Calculated properties

Crystal  Space group  System  measured  Theory  Calculated VBM–CBM gap [eV]
tetragonal Ni2HfGe2  P4/nmm  (100) face, 5.6 Å slab  -  r2SCAN  0.00
BaMoF6  -  (11-20)-oriented film, ca. 11 Å thick, in the ordered crystal's own setting, outermost F sites occupied by Cl  -  HISS  1.58
rhombohedral Mg3Au2Ag2  R-3m  (10-11) face, 11.7 Å slab  -  HSE06  0.00
orthorhombic Ba3SrTiCoO8  Amm2  -  -  PBEsol  0.00
triclinic IrRh2S8  P-1  -  -  r2SCAN  0.00
Y3Co  Pnma  (001) surface, 6.2 Å film  bulk Y3Co (Pnma): band gap 0 eV (a metal, no gap)  HSE06  0.00
monoclinic Ca2N2I  C2/c  -  -  PBEsol  0.00
hexagonal NiSn  P6/mmm  (10-11) face, 8.3 Å slab  -  HISS  0.00
tetragonal SmPtSi  I4_1md  (110) face, 5.9 Å slab  -  PBEsol  0.00
V3CrSe8  R-3m  sheet, 1 layer  -  r2SCAN+rVV10  0.00
tetragonal Co4Ga3Al  P4/mmm  -  -  LDA  0.00
hexagonal BaCuSi  P-6m2  (11-20) face, 10.3 Å slab  -  AM05  0.00
SrPdIn  Pnma  -  -  r2SCAN  0.00
trigonal CoPdNi4  P3m1  (11-20) face, 6.3 Å slab  -  HSEsol  0.00
orthorhombic PdNiGeSi  Pmn2_1  (100) face, 6.7 Å slab  -  PBEsol  0.00
orthorhombic TiSe2  Pca2_1  -  TiSe2 (P-3m1): band gap 0.07 eV  sX-LDA  0.59
hexagonal Sr3RhIn3Sn2  P-62m  (10-10) face, 20.0 Å slab  -  HISS  0.00
monoclinic AsSe2  C2  -  -  HSE06+D3  1.91
tetragonal Hg3STe2  I-4m2  -  -  r2SCAN  0.00
tetragonal Ta5Ru  P4/mmm  (110) face, 9.1 Å slab  -  HSE06  0.00
Sc2Pd2Ag  P4/mbm  (100) surface, 7.3 Å film  -  HISS  0.00
orthorhombic Zr4NiPd3Bi4  Fmm2  -  -  rev-vdW-DF2  0.00
YAlO3  Pmc21  (010) surface, 11.3 Å film  -  HSE06  5.15
TiRh  Cmcm  (010) surface, 9.3 Å film  bulk TiRh (phase not stated): band gap 0 eV (a metal, no gap)  HSE06  0.00